Simulation summary

| crystal | symmetry | case | functional | remark | result | experiment |
|---|---|---|---|---|---|---|
| wurtzite zinc telluride | P63mc | +1% uniaxial strain along [11-20] | r2SCAN meta-GGA | - | calculated minimum direct band gap 1.794 eV | ZnTe (P63mc): band gap = 2.3 eV (nanostructure, micro-photoluminescence of single nanowires at room temperature) |
| LiBa2CuSb2 | P-6m2 | - | HSE06 hybrid DFT | - | calculated minimum direct band gap 1.101 eV | - |
| tetragonal lead cadmium selenide (PbCdSe2) | I-42d | - | WC | - | calculated minimum direct band gap 1.525 eV | - |
| monoclinic lithium yttrium scandium selenide (Li2YScSe4) | P2/m | - | r2SCAN meta-GGA | - | calculated minimum direct band gap 1.736 eV | - |
| hexagonal ordered Ga0.5Al0.5Se | P-6m2 | -3% biaxial strain in the (0001) plane | r²SCAN+D3(BJ) | - | calculated minimum direct band gap 2.674 eV | - |
| trigonal bismuth telluride | P-3m1 | -1% biaxial strain in the (0001) plane | PBEsol+D3(BJ) | - | calculated minimum direct band gap 0.642 eV | unstrained Bi2Te3 (R-3m): smallest direct gap = 0.18 eV |
| tetragonal ordered Ga0.6Al0.4P0.4Sb0.6 | I-4m2 | +1.5% shear strain between [110] and [001] | HSE06 hybrid DFT | - | calculated minimum direct band gap 0.950 eV; energy difference ΔE with respect to the unstrained lattice 0.888 meV atom⁻¹; shear component of the stress tensor 0.748 GPa | - |
| orthorhombic copper zinc silicon selenide | Pmn21 | - | HSE06 hybrid DFT | - | calculated minimum direct band gap 1.722 eV | smallest direct gap = 2.35 eV (wurtz-stannite, 300 K) |
| monoclinic Mg6Te5Se | C2/m | - | PBEsol+D3(BJ) | - | calculated minimum direct band gap 0.504 eV | - |
| C7H8P2O2 | P-1 | - | DSH | - | calculated minimum direct band gap 2.498 eV | - |
| Cd2SSe | R-3m | - | HSE12s | - | calculated minimum direct band gap 0.895 eV | - |
| monoclinic Bi2Te3O10 | C2/c | - | revTPSS | - | calculated minimum direct band gap 2.867 eV | - |
| tetragonal potassium silver chromium oxide (KAgCrO4) | I-4 | - | SCAN0 | - | calculated minimum direct band gap 4.295 eV | - |
| orthorhombic barium mercury arsenide (Ba2HgAs2) | Cmc21 | -2.4% biaxial strain in the (001) plane, other dimensions held | M08-SO | - | calculated minimum direct band gap 1.917 eV | - |
| orthorhombic rubidium indium telluride (RbInTe) | Cmcm | on the lattice of KInTe | r2SCAN meta-GGA | doubtful: the gap is so narrow that the bands may be crossed or inverted | calculated minimum direct band gap 0.140 eV | - |
| Rb2PbTe2 | Ibam | -0.75% biaxial strain in the (001) plane | TPSS | - | calculated minimum direct band gap 1.667 eV | - |
| triclinic C22H12Se4 | P-1 | - | HSE06+D3(BJ) | - | calculated minimum direct band gap 2.378 eV; mh* (harmonic average over directions) 2.206 m_0 | - |
| orthorhombic lanthanum scandium selenide (LaSc3Se6) | Imm2 | - | HSEsol | - | calculated minimum direct band gap 1.404 eV | - |
| rhombohedral ZrTeBrI | R3m | - | HSE06+D3(BJ) | - | calculated minimum direct band gap 1.141 eV; mh* (harmonic average over directions) 0.697 m_0 | - |
| rhombohedral Ag2TeI6 | R-3 | - | mBJ | - | calculated minimum direct band gap 1.854 eV | - |
| rhombohedral silver thiogallate | R-3m | +0.75% shear strain between [11-20] and [1-100] | HSE06 hybrid DFT | - | calculated minimum direct band gap 2.304 eV; energy difference ΔE with respect to the unstrained lattice 0.118 meV atom⁻¹; shear component of the stress tensor 0.245 GPa | unstrained AgGaS2 (I-42d): band gap = 2.7 eV |
| triclinic calcium gold fluoride (CaAuF5) | P-1 | - | HSE06 hybrid DFT | - | calculated minimum direct band gap 4.803 eV; VRH shear modulus G 10.11 GPa; Young's modulus E in the Hill approximation 24.59 GPa; isotropic Poisson ratio (VRH) 0.216; longitudinal wave velocity of the polycrystalline aggregate 2.568 km s⁻¹; aggregate shear-wave velocity VS 1.545 km s⁻¹ | - |
| trigonal silver aluminium sulfide | P3m1 | -0.5% uniaxial strain along [11-20] | HSE06 hybrid DFT | - | calculated minimum direct band gap 2.940 eV; energy difference ΔE with respect to the unstrained lattice 0.158 meV atom⁻¹; uniaxial stress (tension positive) -0.543 GPa | unstrained AgAlS2 (I-42d): band gap = 3.13 eV (single crystal, room-temperature gap) |
| C6H15N3O7 | P21 | at 3 GPa | HSE06+D3(BJ) | - | calculated minimum direct band gap 5.795 eV | - |
| monoclinic ordered InCuHfSe2.5S0.5 | Pm | +3% uniaxial strain along [100], other dimensions held | SOGGA | - | calculated minimum direct band gap 0.388 eV | - |
| SbAlF6 | R-3 | - | GW (G₀W₀@HSE06) | - | calculated minimum direct band gap 8.063 eV | - |
| monoclinic C7H3F2N | P21/m | at 2 GPa | GW (G₀W₀@PBE) | - | calculated minimum direct band gap 5.614 eV | - |
| rhombohedral Mg3SnSe2Te2 | R3m | +2.4% biaxial strain in the (11-20) plane, other dimensions held | HSE06 hybrid DFT | - | calculated minimum direct band gap 1.687 eV | - |
| monoclinic ordered Cs0.5Rb0.5KPtTe2 | C2 | +1% biaxial strain in the (010) plane, other dimensions held | HSE06 hybrid DFT | - | calculated minimum direct band gap 1.998 eV; energy difference ΔE with respect to the unstrained lattice 1.569 meV atom⁻¹; mean biaxial stress (tension positive) 0.695 GPa | - |
| orthorhombic calcium hafnium sulfide (Ca2HfS4) | Pbam | - | DD-RSH-CAM | - | calculated minimum direct band gap 2.643 eV | - |
| Ba2ZnSeO6 | Fm-3m | +1.2% uniaxial strain along [001] | HSEsol | - | calculated minimum direct band gap 1.058 eV | - |
| orthorhombic lead tin sulfide (PbSnS2) | Amm2 | - | MS0 | - | calculated minimum direct band gap 1.011 eV | - |